DFT results

At the DFT (r2SCAN) level, sodium silver gallium sulfide (NaAgGa₂S₄) (I4̄2m) shows a volume of 22 Å³ per atom.

According to v2-sregTM, K3MoSe4 (I-43m) (on the lattice of K3MoS4) has a density of states within about 0.2 eV of the Fermi level of 0.428 states/eV per atom, a spin polarisation near the Fermi level of 97.29 % and a largest spin moment on one atom of 0.787 μB.

At the DFT (r2SCAN) level, Mg₆CuGa intermetallic (Amm2) (+1.5% shear strain between [100] and [010]) shows an energy relative to the unstrained cell of 0.321 meV/atom and a shear stress of 0.406 GPa.

According to DFT-PBEsol, ordered Ta₁.₅Nb₀.₅O₅ (Cm) (+1.6% biaxial strain in the (001) plane) has a volume of 14 Å³ per atom.

According to DFT-PBEsol, CsGeO6Br (P312) (remark: doubtful: two programs disagree under PBEsol) has a volume of 16 Å³ per atom.

According to GW (G0W0 from HSE06), silver indium ditelluride (Pna2₁) has a median energy of the optical transitions of 4.348 eV.

At the evGW0@r2SCAN level, ordered Ag₂GeS₂Te₀.₅Se₀.₅ (Cm) (-1% biaxial strain in the (001) plane) shows a calculated smallest direct gap of 1.413 eV.

According to MACE-MPA-0 (machine-learned potential), cobalt nickel silicide (CoNi₃Si₄) (R3) (+3% biaxial strain in the (11-20) plane, other dimensions held) has an energy relative to the unstrained cell of 24.94 meV/atom and a mean in-plane stress, positive in tension of 11.06 GPa.

According to rVV10, Rb₂LaSbTe₃S (Pm) has a volume of 38 Å³ per atom.

At the PET-OMat-S (machine-learned potential) level, Ga₃Al₄BN₈ (P3m1) shows a lowest optical phonon at the zone centre (negative if imaginary) of 65.12 cm⁻¹.

At the HSE06+D3(BJ) level, C6H2F2N2O (P212121) shows a mean electron effective mass of 3.79 electron masses.

At the hybrid DFT (HSE06) level, Ba2CoPtN (P4/mmm) (remark: not the ground state; doubtful; without LO-TO splitting) shows a highest zone-center phonon frequency of 806 cm⁻¹.

According to hybrid DFT (HSE06), barium zirconium oxide (R3̄) has a calculated band gap of 6.0 eV. In the lab, BaZrO3 (Pm-3m) shows a band gap of 4.93 eV (powder, diffuse reflectance).

According to MACE-MPA-0 (machine-learned potential), YTaN₂O (Pmc2₁) has a shear modulus (Hill average) of 50.15 GPa, a Young's modulus (Hill average) of 132.1 GPa, a Poisson's ratio (Hill average) of 0.317, a longitudinal speed of sound in a polycrystal of 4.866 km/s, a transverse speed of sound in a polycrystal of 2.518 km/s and an elastic Debye temperature of 355.3 K.

At the WC level, ruthenium rhodium phosphide (RuRhP) (F4̄3m) shows a density of states within about 0.2 eV of the Fermi level of 0.980 states/eV per atom and a mean Fermi velocity of 4.630 10⁵ m/s.

At the DFT (LDA) level, Hf₂TiSSe₅ (P3m1) (remark: doubtful: it includes the strain energy of another functional's geometry) shows a formation energy of -1.4 eV per atom.

According to MGGAC, Sr₂PbB₃P₃O₁₅ (C2) (+3% uniaxial strain along [100], other dimensions held) has a calculated smallest direct gap of 5.965 eV.

At the hybrid DFT (HSE06) level, Rb₂SeCl₆ (Fm3̄m) shows a mean electron effective mass of 0.59 electron masses.

At the CHGNet 0.3.0 (machine-learned potential) level, yttrium nickel tantalum oxide (YNi₂TaO₆) (R3) shows an elastic constant C44 of 50.00 GPa, a Poisson's ratio (Hill average) of 0.336, a longitudinal speed of sound in a polycrystal of 5.254 km/s, a transverse speed of sound in a polycrystal of 2.614 km/s and an elastic Debye temperature of 383.7 K.

At the DFT (r2SCAN) level, tungsten iridium nickel germanide (WIrNi₂Ge₂) (P4mm) shows a density of states within about 0.2 eV of the Fermi level of 0.704 states/eV per atom.

At the PET-MAD-S 1.6 (machine-learned potential) level, Ti₆Ge₂Si (P6̄2m) shows a formation energy of -0.7 eV per atom.

According to r2SCAN+D3(BJ), AlAsSiS (P3m1) (+1% biaxial strain in the (0001) plane, other dimensions held) has a hole mass (harmonic mean over directions) of 0.501 m_e, a median energy of the optical transitions of 5.114 eV, an energy relative to the unstrained cell of 2.243 meV/atom and a mean in-plane stress, positive in tension of 1.620 GPa.

At the DFT-PBEsol level, WVPd₄ intermetallic (P4/mmm) shows a density of states within about 0.2 eV of the Fermi level of 0.890 states/eV per atom.

At the MS2 level, zirconium molybdenum germanide (Zr₂MoGe₂) (P4/mbm) shows a density of states within about 0.2 eV of the Fermi level of 0.326 states/eV per atom.